Simulation summary

ikunolite (Bi₄S₃) in R3̄m | r2SCAN+rVV10 | volume: 28.5 A^3/atom; vs experiment: volume = 27.83 Å³/atom (diffraction)
LiRhSSe in R3m | r2SCAN | volume: 17.2 A^3/atom
Au₃Co₂Nb₃ in P4mm | r2SCAN | volume: 15.9 A^3/atom
Al₂Fe₃Ti₃ in R3̄m | r2SCAN | volume: 14.4 A^3/atom